Simulation summary

LAK predicts that monoclinic Hg₂SO₄ (space group P2/c, no. 13) has a cell volume per atom of 17.2 A^3/atom. In the lab, it shows a volume of 16.59 Å³/atom (295 K, diffraction). rev-vdW-DF2 predicts that tetragonal Zr₂Ag (space group I4/mmm, no. 139) has a cell volume per atom of 21.0 A^3/atom. Experimentally, it has a volume of 21.08 Å³/atom (diffraction). r2SCAN+rVV10 gives monoclinic KInSe₂ (space group C2/c, no. 15) a cell volume per atom of 31.2 A^3/atom. Experiment gives it a volume of 31.17 Å³/atom (diffraction). rVV10 gives cubic perovskite KZnF₃ a cell volume per atom of 13.8 A^3/atom. In experiments on it, the volume is 13.29 Å³/atom (diffraction). BEEF-vdW gives Mg3Sb2 (space group P-3m1) a cell volume per atom of 27.1 A^3/atom. Experiment gives Mg3Sb2 (P-3m1) a volume of 26.18 Å³/atom (diffraction). r2SCAN+D3 gives trigonal CaI₂ (space group P3̄m1, no. 164) a cell volume per atom of 40.5 A^3/atom. rVV10 predicts that tetragonal ScCu₂ (space group I4/mmm, no. 139) has a cell volume per atom of 15.4 A^3/atom. r2SCAN+D3 predicts that half-Heusler ZrNiSn (space group F-43m) has a cell volume per atom of 18.8 A^3/atom. In experiments on it, the volume is 18.91 Å³/atom (diffraction). HSE06 gives monoclinic AuSe (space group C2/m, no. 12) a cell volume per atom of 28.1 A^3/atom. In experiments on AuSe (C2/m), the volume is 23.02 Å³/atom (diffraction). r2SCAN gives L12 LaPd₃ a cell volume per atom of 18.6 A^3/atom. In the lab, LaPd3 (Pm-3m) shows a volume of 18.89 Å³/atom (diffraction). r2SCAN+D4 gives Pr2Te4O11 (space group C2/c) a cell volume per atom of 15.4 A^3/atom. Measurements on Pr2Te4O11 (C2/c) find a volume of 15.30 Å³/atom (diffraction). MS2 predicts that hexagonal Lu₅Ge₃ (space group P6₃/mcm, no. 193) has a cell volume per atom of 22.2 A^3/atom.